Calculated properties

triclinic ordered In0.5Ga0.5VO4 in P-1 / M05-2X / calculated Eg^dir 6.714 eV
trigonal ordered Ta0.5Nb0.5Co2 in P-3m1 / HSE06 (remark: doubtful) / E_f -0.10 eV/atom
tetragonal InRh2Nb2Sb in I-42d / HSE06 / E_f -0.64 eV/atom
orthorhombic FeMnGe in Pmmn, ε_biax = +0.8% in the (001) plane / HSE06 / DOS within ~0.2 eV of EF 0.383 states/eV per atom / near-EF spin polarization -13.33 % / highest spin magnetic moment among all atomic sites 3.625 μB
tetragonal Al3Ag3Co2 in P4/mmm, pressurized to 7.5 GPa / HSEsol / DOS within ~0.2 eV of EF 0.259 states/eV per atom / near-EF spin polarization -14.51 % / highest spin magnetic moment among all atomic sites 1.477 μB
orthorhombic ZrNa2Cs2Se4 in C222 / optB88-vdW / E_f -1.46 eV/atom
rhombohedral Rh3Ca2P in R-3m / r2SCAN / DOS within ~0.2 eV of EF 0.461 states/eV per atom
rhombohedral Al3In4As4P3 in R3m, pressurized to 6 GPa / r2SCAN / mean atomic volume 23.1 Å^3/atom
gamma''-NbNi3 in I4/mmm, +1.5% biaxial strain in the (001) plane / r2SCAN / mean atomic volume 12.2 Å^3/atom [expt.: unstrained NbNi3 (I4/mmm): volume = 12.14 Å³/atom (diffraction)]
In3GaAl3P7 in R3m / PBEsol / E_f -0.36 eV/atom
cubic CoLaBa2O6 in Fm-3m, ε_biax = +1% in the (001) plane / HSE06 / magnetic moment per atom 0.20 μ_B/atom
rhombohedral zirconium(II) iodide (ZrI2) in R3m / PET-MAD-S 1.6 (machine-learned potential) (remark: doubtful: it includes the strain energy of another functional's geometry) / E_f -1.15 eV/atom [expt.: ZrI2 (phase not stated): formation enthalpy = -259 kJ/mol (298 K)]